First-principles data

HSE06 run on B₃NP₂ (Imm2, No. 44) finished: calculated Eg (direct) = 1.855 eV
RS-DDH run on SrBi₂O₆ (P3̄1m, No. 162) finished: calculated Eg (direct) = 3.388 eV
B3PW91 run on wurtzite cadmium sulphide, +1.5% biaxial strain in the (11-20) plane finished: calculated Eg (direct) = 2.187 eV; vs measured: unstrained CdS (wurtzite, P63mc): band gap 2.42 eV (at Γ)
DD-RSH-CAM run on zirconium molybdate (ZrMo₂O₈) (Pmn2₁, No. 31) finished: calculated Eg (direct) = 6.578 eV
r2SCAN run on ordered Mg₀.₇₅Zn₀.₂₅O (I4/mmm, No. 139) finished: calculated Eg (direct) = 4.504 eV
HSE06 run on CsNa₂ScCl₆ (R3, No. 146) finished: calculated Eg (direct) = 5.763 eV
evGW@r2SCAN run on MgHgC₄N₄S₄ (I4̄, No. 82) finished: calculated Eg (direct) = 5.656 eV
PBEsol run on Rb3OI (Pm-3m) finished: calculated Eg (direct) = 0.539 eV
PBEsol+SOC run on YAgSe₂ (P3m1, No. 156), on the lattice of YAgS2 finished: calculated Eg (direct) = 1.631 eV
HSE06 run on YGe₂NbO₈ (I4̄, No. 82) finished: calculated Eg (direct) = 4.632 eV, directionally averaged hole effective mass (harmonic mean) = 1.546 m_e
PBE0 run on ScGa₂AlN₄ (P4̄m2, No. 115), -3% biaxial strain in the (110) plane finished: calculated Eg (direct) = 4.619 eV
HSE06 run on 4H-zinc sulphide, +0.8% uniaxial strain along [0001] finished: calculated Eg (direct) = 3.394 eV; vs measured: unstrained ZnS (4H, P63mc): band gap 3.85 eV
DD-PBE0+SOC run on NbS2IBr (P-1) finished: calculated Eg (direct) = 2.497 eV
r2SCAN0 run on YSc₃O₈ (Cm, No. 8), +1.6% biaxial strain in the (010) plane finished: calculated Eg (direct) = 6.492 eV
HSE03 run on BaHfIrAl (F-43m) finished: calculated Eg (direct) = 1.028 eV, directionally averaged hole effective mass (harmonic mean) = 0.174 m_e
M06-SX run on monoclinic NiP2 (C2/c), +1.5% biaxial strain in the (010) plane (remark: doubtful: the k-points may have missed a band edge, or a crossing of bands) finished: calculated Eg (direct) = 2.048 eV; vs measured: unstrained NiP2 (monoclinic, C2/c): band gap 0.5 eV (polycrystal, thermal gap, extrapolated to 0 K, resistivity versus temperature)
HSE06 run on Ag₂ZnSiS₂Se₂ (Fmm2, No. 42) finished: calculated Eg (direct) = 1.773 eV, directionally averaged hole effective mass (harmonic mean) = 0.707 m_e
PBEsol run on KCuO (I4/mmm, No. 139), +3% biaxial strain in the (001) plane, other dimensions held finished: calculated Eg (direct) = 1.190 eV
GW (G0W0 from HSE06) run on Cu₂CdGeS₂Te₂ (Fmm2, No. 42) finished: calculated Eg (direct) = 0.774 eV
HSE06 run on NaZn₂GaO₄ (I4̄2m, No. 121), +2% biaxial strain in the (110) plane finished: calculated Eg (direct) = 3.296 eV
PBEsol run on Mg₅CdO₆ (Amm2, No. 38), on the lattice of Mg5ZnO6 finished: calculated Eg (direct) = 2.582 eV
r2SCAN run on CaAg₂GeS₄ (I222, No. 23), +1.5% uniaxial strain along [100], other dimensions held finished: calculated Eg (direct) = 0.984 eV
AM05 run on NaBeP (P6̄m2, No. 187) finished: calculated Eg (direct) = 1.504 eV
HSEsol run on MgZnO2 (I41/amd) finished: calculated Eg (direct) = 5.067 eV; vs measured: MgZnO2 (alloy, P63mc): band gap 4.5 eV (film)